First-principles data

| crystal | space group | system | experiment | method | remark | result |
|---|---|---|---|---|---|---|
| Al2 Ga1 Sb3 | Cc | - | - | HSE06 | - | ΔH_f -0.27 eV per atom |
| Mg2Cd3STe4 | Imm2 | - | - | PBEsol | without LO-TO splitting | top zone-centre optical mode 334 1/cm |
| Ga4 In4 P1 Sb7 | Pm | neutral P_Sb (site 4 of 7), 32-atom cell | - | r2SCAN+rVV10 | - | calculated HOMO-LUMO energy gap ΔE_HL 0.000 eV |
| Sc2CuAl | P4/mmm | neutral Cu vacancy, 32-atom cell, from the pure elements | - | LDA | doubtful: it includes the strain energy of another functional's geometry | E_f 1.30 eV |
| SnGe2 | Pmm2 | In substituting for Sn (site 2 of 4), 1 in 8 | - | MACE-MPA-0 (machine-learned potential) | - | ΔE_sub 0.07 eV |
| Cd1 Cr1 F6 | R-3 | neutral Cr_Cd, 32-atom cell | - | PBEsol | - | total magnetization of the cell 12 μB; maximum local spin moment 2.444 μB |
| Hf1 N5 Nb1 Zr3 | I4mm | neutral Hf_Zr (site 3 of 3), 50-atom cell, from the pure elements | - | vdW-DF2 | doubtful: it includes the strain energy of another functional's geometry | E_f -0.38 eV |
| Ca1 Hf1 Ir1 | P4/nmm | Nb_Hf, 1 in 8 | - | HSE06 | doubtful: it includes the strain energy of another functional's geometry | ΔE_sub 0.68 eV |
| Cl1 Cs2 H1 O1 | - | (010)-oriented slab, about 9 Å thick (on the ordered crystal's own axes), with Rb for the outermost Cs | - | HISS | - | calculated electronic band gap 5.38 eV |
| Mo2 Nb1 Te8 W1 | Pm | Sb_Te (site 7 of 8), 1 in 32 | - | PET-OMat-S (machine-learned potential) | doubtful: it includes the strain energy of another functional's geometry | ΔE_sub 0.69 eV |
| H4 In4 K1 Rb3 Sb4 | R3m | - | - | PBEsol | - | mixing energy relative to KInSbH and RbInSbH in the R3m structure 0.236 meV atom⁻¹ |
| As1 In6 Sb5 | P-1 | Si_Sb (site 3 of 3), 1 in 10 | - | r²SCAN | - | density of states N(E) averaged over approximately E_F ± 0.4 eV 0.531 states/eV per atom |
| As1 In4 N2 P1 | P3m1 | Si_P, 1 in 4 | - | r²SCAN | - | ΔE_sub 1.71 eV |
| Cd2 Ga1 Zr5 | I4/mcm | - | - | PBEsol | - | V/N 20.6 Å3/atom |
| RbMnAs | P4/nmm | - | ordered moment 4.05 μB (powder, for Mn, 10.6 K, neutron diffraction) | r²SCAN | - | density of states N(E) averaged over approximately E_F ± 0.4 eV 0.324 states/eV per atom; maximum local spin moment 3.780 μB |
| Ag2 Ca1 S4 Sn1 | I-42m | - | - | vdW-DF2 | - | calculated minimum vertical band gap 0.952 eV |
| In1 Pd2 Si1 Sr1 | P4/nmm | Ca_Sr, 25% Ca | - | HSE06 | - | density of states N(E) averaged over approximately E_F ± 0.4 eV 0.425 states/eV per atom |
| As1 Ba1 Sb1 | P3m1 | - | - | PET-OMAD-S (machine-learned potential) | doubtful | V/N 31.2 Å3/atom |
| S1 Sc6 Se7 Y1 | P1 | close pair | - | LDA | - | density of states N(E) averaged over approximately E_F ± 0.4 eV 0.456 states/eV per atom |
| Al3 Rh1 | P63/mmc | (11-20) slab, 6.4 Å film | - | r²SCAN | - | mean nearest-neighbour distance 2.478 Å; slab thickness d between the centres of the outermost atoms 4.442 Å; minimum atomic pair distance r_min 2.357 Å |
| monoclinic Ba2CoSi2O7 | - | - | - | r2SCAN+rVV10 | - | maximum local spin moment 2.542 μB |
| Mg2 S3 Te1 Zn2 | P3m1 | - | - | HSE06 | - | calculated width of the largest electronic gap close to E_F 1.135 eV; calculated HOMO-LUMO energy gap ΔE_HL 1.135 eV |
| Ge2 Hf2 Ti1 | P4/mbm | (100) slab, 10.3 Å film | - | r²SCAN | - | density of states N(E) averaged over approximately E_F ± 0.2 eV 0.918 states/eV per atom |
| Mg2ZrO4 | Fd-3m | neutral Mg-on-Zr antisite, 28-atom cell, from the pure elements | - | PBEsol | - | E_f 7.61 eV |
| F2 Hf1 O6 P2 | P-3m1 | atomically thin sheet, 3 layers | - | HISS+SOC | - | VBM depth below vacuum 10.00 eV |
| O12 Pb3 Sr1 Ti4 | Amm2 | Ga_Pb (site 1 of 3), 1 in 6 | - | r²SCAN | - | total magnetization of the cell 1 μB; maximum local spin moment 0.220 μB |
| Na3BrI2 | Immm | - | - | HSEsol | - | calculated electronic band gap 4.42 eV |
| L12 VRh3 | - | Cr_V, 1 in 8 | - | PBEsol | doubtful | total magnetization of the cell 0.956 μB |
| Ba3 Ge2 Ni1 O8 | P-3m1 | - | - | HSE06 | - | calculated width of the largest electronic gap close to E_F 4.962 eV; calculated HOMO-LUMO energy gap ΔE_HL 4.962 eV; maximum local spin moment 1.769 μB |
| Cd2 Hg1 Mg2 Te5 | Imm2 | (100) slab, 6.9 Å film | - | HSE06 | - | mean nearest-neighbour distance 2.768 Å; slab thickness d between the centres of the outermost atoms 5.057 Å; minimum atomic pair distance r_min 2.732 Å |
| Fe2Pt3Cu | P4/mmm | - | - | PBEsol | - | density of states N(E) averaged over approximately E_F ± 0.4 eV 0.792 states/eV per atom; spin polarization near the Fermi level -19.02 %; maximum local spin moment 2.853 μB |
| NbCo2Ga | Fm-3m | (110) surface, 8.3 Å film | - | BLYP | doubtful: it includes the strain energy of another functional's geometry | surface energy 1.42 J/m² |